Zr2TaC3 (P-3m1, No. 164) was studied in HSE06 (remark: without LO-TO splitting), where its highest zone-center phonon equals 659 cm⁻¹.

Rh2MgIn (P4/mmm, No. 123) was studied in PET-OMat-S (machine-learned potential) (remark: without LO-TO splitting), where its highest zone-center phonon equals 294 cm⁻¹.

Rb2Li2ZnCdSe4 (C222, No. 21) (lattice parameters set to Rb2Li2MgZnSe4 values) was studied in r2SCAN+D3(BJ)-ATM (remark: without LO-TO splitting), where its highest zone-center phonon equals 383 cm⁻¹.

ScAgCuCd (F-43m, No. 216) was studied in r2SCAN (remark: without LO-TO splitting), where its highest zone-center phonon equals 215 cm⁻¹.

B4P2AsSb (Pmm2, No. 25) was studied in GFN1-xTB (tight binding) (remark: without LO-TO splitting), where its highest zone-center phonon equals 743 cm⁻¹.

Within PBEsol, vacancy-ordered double perovskite cesium hexabromoplatinate(IV) (remark: without LO-TO splitting) is found to have a highest zone-center phonon of 232 cm⁻¹.

Within HSE06, rock-salt InP (Fm-3m) (remark: without LO-TO splitting) is found to have a highest zone-center phonon of 152 cm⁻¹. Experiment gives InP (F-43m) a highest zone-centre phonon of 304 cm⁻¹ (at room temperature, by Raman scattering, on a single crystal).

Within r2SCAN, MgCd5Te6 (C222) (remark: without LO-TO splitting) is found to have a highest zone-center phonon of 248 cm⁻¹.

B3 zinc monoxide (-2.4% strain along [110], no Poisson relaxation) was studied in PBEsol (remark: without LO-TO splitting), where its highest zone-center phonon equals 410 cm⁻¹. In experiments on unstrained ZnO (P63mc), the highest zone-centre phonon is 551.7 cm⁻¹ (single crystal, 10 K, inelastic neutron scattering).

Within r2SCAN, LaLi5F8 (I-4m2) (remark: without LO-TO splitting) is found to have a highest zone-center phonon of 550 cm⁻¹.

NbWSSe3 (P3m1, No. 156) (at 4 gigapascals) was studied in GFN1-xTB (tight binding) (remark: without LO-TO splitting), where its highest zone-center phonon equals 412 cm⁻¹.

MgBeC4 (Cmmm, No. 65) was studied in PET-MAD-S 1.6 (machine-learned potential) (remark: without LO-TO splitting), where its highest zone-center phonon equals 1964 cm⁻¹.